In₇GaTe₈ (C2), Cd_{In} defect (site 5 of 5), substitution level 1/14; PET-OMat-S (machine-learned potential); substitution energy E_sub: 0.24 eV
Ti₂VC₃(100) slab (I4/mmm), 4.5 Å thick film; r²SCAN; mean nearest-neighbour (NN) spacing: 2.055 angstrom; separation of the film's two opposite outermost atomic planes: 3.085 angstrom; shortest nearest-neighbor distance: 1.989 angstrom
Lu3Al5O12 (Ia-3d), Ti substituting for Lu, 1 in 12; AM05; total magnetization of the cell: 1 μB; largest atomic spin magnetic moment: 0.885 μB
ZnN₆ (C2); HISS; calculated largest eigenvalue gap in the neighborhood of the Fermi level: 5.960 eV; calculated ε(lowest unoccupied) − ε(highest occupied): 5.960 eV; polycrystalline shear modulus in the Voigt-Reuss-Hill approximation: 7.87 GPa; Young's modulus E in the Hill approximation: 20.22 GPa; Poisson's ratio (Hill): 0.285
GaAl4P2Sb3 (Cm), (010) surface, 8.3 Å film; r2SCAN+rVV10; EA: 4.17 eV
Ti₈Al(001) slab (I4/mmm), 5.9 Å thick film; r²SCAN; E_surf: 1.87 J/m²
AgAu₂VSe₄ (P4̄2m); SCAN+rVV10; harmonic average of the effective mass of holes over crystal directions: 0.375 m_0
SrYNi₂Ge₄ (C2), Ba_{Sr} defect, substitution level 1/4; optPBE-vdW; DOS near EF (about ±0.4 eV): 0.446 states/eV per atom
WRu3Si2 (P4/mmm); HISS; bulk elastic modulus: 336 GPa
AgAuCl4 (C2/c); HSE06+D3; unit-cell parameter a: 12.66 angstrom; length of lattice vector b: 4.214 angstrom; lattice constant c: 13.13 angstrom; density ρ: 4.820 g/cm3; mean nearest-neighbour (NN) spacing: 2.362 angstrom; ∠(a, c) of the conventional cell: 118.5 deg [measured: b = 4.101 Å (on the paper's own axes)]
BaPdIn (P6̄2m); r²SCAN; enthalpy of formation: -0.64 eV per atom
BaAgTeF (P4/nmm), Li_{Ag} defect, substitution level 1/8; HSE (remark: doubtful: it includes the strain energy of another functional's geometry); substitution energy E_sub: -1.47 eV